First-principles data

[DFT-LDA] (0001) Al3Lu surface (#194), film 4.6 angstroms in thickness: calculated VBM–CBM gap = 0.0 eV [measured: bulk Al3Lu (Pm-3m): band gap 0 eV (a metal, no gap)]
[DFT (PBE)] CoTi3 (#221): calculated VBM–CBM gap = 0.0 eV [measured: CoTi3 (phase not stated): band gap 0 eV (a metal, no gap)]